First-principles data

DFT (PBEsol) predicts that PbMoF6 [R-3m, #166] (cell parameters taken from BaMoF6) (remark: without LO-TO splitting) has a top optical phonon of 570 cm⁻¹.
PET-MAD-S 1.6 (machine-learned potential) gives CdSe [R3m, #160] (remark: without LO-TO splitting) a top optical phonon of 200 cm⁻¹.
vdW-DF2 predicts that GaSb-I (applied [110]–[001] shear of +2.25%) (remark: without LO-TO splitting) has a top optical phonon of 186 cm⁻¹. As measured, GaSb (F-43m) has a highest zone-centre phonon of 226 cm⁻¹ (by Raman scattering, on a bulk sample).
PET-OMat-S (machine-learned potential) gives Y8Si5C [I-4, #82] (remark: without LO-TO splitting) a top optical phonon of 352 cm⁻¹.
PET-MAD-S 1.6 (machine-learned potential) predicts that CsBrF2 [P63/mmc] (remark: without LO-TO splitting) has a top optical phonon of 491 cm⁻¹.
DFT (PBEsol) predicts that Al3PSb2 [I-4m2, #119] (biaxially strained by -1% in the (110) plane) (remark: without LO-TO splitting) has a top optical phonon of 381 cm⁻¹.
DFT (PBEsol) gives Y2SnS4 [C2/m, #12] (remark: without LO-TO splitting) a top optical phonon of 290 cm⁻¹.
DFT (r2SCAN) gives Ba2SeH2 [P-3m1, #164] (under 8 GPa) (remark: without LO-TO splitting) a top optical phonon of 881 cm⁻¹.
HSE12s predicts that TaSi [I41md, #109] (remark: without LO-TO splitting) has a top optical phonon of 395 cm⁻¹.
EAM (force field) predicts that NiPd5 [Cmmm, #65] (remark: without LO-TO splitting) has a top optical phonon of 223 cm⁻¹.
DFT (LDA) gives Sr2AsCl [R-3m, #166] (biaxially strained by +2% in the (0001) plane) (remark: without LO-TO splitting) a top optical phonon of 161 cm⁻¹.
hybrid DFT (HSE06) gives V5Pd [Cmmm] (-1.5% uniaxial strain along [001]) (remark: without LO-TO splitting) a top optical phonon of 307 cm⁻¹.
DFT (PBEsol) gives ScVB4 [Immm, #71] (remark: without LO-TO splitting) a top optical phonon of 913 cm⁻¹.
DFT (r2SCAN) gives SrPtAuZn [R3m, #160] (cell parameters taken from SrPtCuZn) (remark: without LO-TO splitting) a top optical phonon of 217 cm⁻¹.
DFT (r2SCAN) gives PbCd3Se3Te [Pmm2, #25] (biaxially strained by +3% in the (010) plane) (remark: without LO-TO splitting) a top optical phonon of 171 cm⁻¹.
DFT (PBEsol) predicts that TiNbSiC [P63mc, #186] (remark: without LO-TO splitting) has a top optical phonon of 650 cm⁻¹.